WC gives B2 CoFe (space group No. 221) a volume of 11.1 Å³/atom. In the lab, it shows a volume of 11.66 Å³/atom (diffraction). rev-vdW-DF2 predicts that tetragonal BaMg2AuZn (space group No. 107) has a density of states within about 0.2 eV of the Fermi level of 0.681 states/eV per atom. optB88-vdW predicts that Pt4Au (space group C2/m) has a density of states within about 0.4 eV of the Fermi level of 1.243 states/eV per atom. MS-PBEl gives YPt3P (space group P4mm) (-2% biaxial strain in the (001) plane) a density of states within about 0.2 eV of the Fermi level of 0.365 states/eV per atom, an energy relative to the unstrained cell of 13.75 meV/atom and a mean in-plane stress, positive in tension of -6.698 GPa. DFT-r2SCAN gives tetragonal Cs2SeI4 (space group No. 139) (-1.5% (001) biaxial strain) a static dielectric constant of 6.9. DFT-PBEsol gives SnGeSi6 (space group Pmm2) (at 3 GPa) a lowest optical phonon at the zone centre (negative if imaginary) of 63.33 cm⁻¹. DFT-PBEsol gives monoclinic YScC (space group No. 10) (+2.4% [010] uniaxial strain) a volume of 20.0 Å³/atom. DFT-r2SCAN gives tetragonal Sc2AsN (space group No. 123) a lowest optical phonon at the zone centre (negative if imaginary) of -227.6 cm⁻¹. DFT-HSE06 predicts that HfW2C3 (space group P-3m1) (on the lattice of HfNb2C3) has a theoretical band gap of 0.00 eV. DFT-PBEsol gives tetragonal HfZrMoRh (space group No. 99) a resistivity at 300 K of 25.3 μΩ cm. rev-vdW-DF2 predicts that rock-salt zirconium carbide (+2% axial strain along [111] at fixed cross-section) has a lowest optical phonon at the zone centre (negative if imaginary) of 406.3 cm⁻¹. r²SCAN+D3(BJ) gives rhombohedral TaNS (space group No. 166) an electron effective mass of 0.50 m_e. DFT-r2SCAN gives tetragonal CsAgC2 (space group No. 131) a formation energy of 0.26 eV/atom. LDA (VWN) gives D022 VPd3 (space group I4/mmm) (+2% biaxial strain in the (001) plane, other dimensions held) a density of states within about 0.2 eV of the Fermi level of 0.910 states/eV per atom, a mean Fermi velocity of 2.687 10⁵ m/s, a spin polarisation near the Fermi level of 24.85 % and a largest spin moment on one atom of 0.398 μB. PET-OMAD-S (machine-learned potential) gives orthorhombic Ag8CuNi (space group No. 65) (-3% (001) biaxial strain) a volume of 15.1 Å³/atom. DFT-r2SCAN predicts that orthorhombic BAlAs2 (space group No. 25) (+1.5% (001) biaxial strain) has an energy relative to the unstrained cell of 4.468 meV/atom and a mean in-plane stress, positive in tension of 2.601 GPa. r²SCAN-L predicts that Al5P3As2 (space group R3m) (+2.4% biaxial strain in the (0001) plane) has an energy relative to the unstrained cell of 13.61 meV/atom and a mean in-plane stress, positive in tension of 4.164 GPa. DFT-PBEsol gives tetragonal SrTaNO2 (space group No. 99) (remark: without LO-TO splitting) a highest zone-center phonon of 707 cm-1. r²SCAN+D3(BJ) gives tetragonal CsLiOsO4 (space group No. 82) a formation energy of -1.48 eV/atom. rev-vdW-DF2 predicts that rhombohedral W3Mo3Al2 (space group No. 155) has a density of states within about 0.2 eV of the Fermi level of 0.452 states/eV per atom. DFT-HSE06 predicts that trigonal SnGe5Si2 (space group No. 156) (remark: doubtful: it includes the strain energy of another functional's geometry) has a formation energy of 0.07 eV/atom. DFT-PBEsol gives Zn4TeSe3 (space group Cm) a hole mass (harmonic mean over directions) of 0.333 m_e, a shear modulus (Hill average) of 9.41 GPa, a Young's modulus (Hill average) of 25.44 GPa, a highest zone-centre vibration of the computed cell of 250.3 cm⁻¹, an energy of mixing from ZnSe and ZnTe in the I4/m structure of 11.69 meV/atom and a Poisson's ratio (Hill average) of 0.351. r²SCAN+D3(BJ)-ATM predicts that Rb2NaInI4 (space group P2/m) (-0.75% biaxial strain in the (100) plane) has a mean electronic relative permittivity of 3.415 and a long-wavelength refractive index (mean over directions) of 1.848. PET-MAD-S 1.6 (machine-learned potential) gives rhombohedral cesium hexafluoroaurate (CsAuF6) (space group No. 166) (+1% (0001) biaxial strain, out-of-plane dimension fixed) (remark: without LO-TO splitting) a highest zone-center phonon of 614 cm-1. In the lab, unstrained CsAuF6 (R-3) shows a highest zone-centre phonon of 640 cm⁻¹ (powder, infrared absorption).